At the DFT (PBE) level, LiNbO3-type LiTaO$_3$ shows an average volume per atom of 10.7 Å^3/atom. When it is measured, the volume is 10.57 Å³/atom (293 K, diffraction).